Calculations on orthorhombic Ba2Bi2Zn [No. 72] with DFT-HSE06 yield a theoretical E_g of 0.6 eV.
With DFT-r2SCAN, we obtain for tetragonal AsCd2Y [No. 123] a volume of 24 A^3/atom.
With DFT-r2SCAN, we obtain for tetragonal CoGePr [No. 129] a volume of 21 A^3/atom. As measured, it has a volume of 19.67 Å³/atom (diffraction).
With DFT-PBE, we obtain for hexagonal Hg2Y [No. 191] a shear modulus μ of 26.1 GPa and a Young's modulus (Y) of 69 GPa.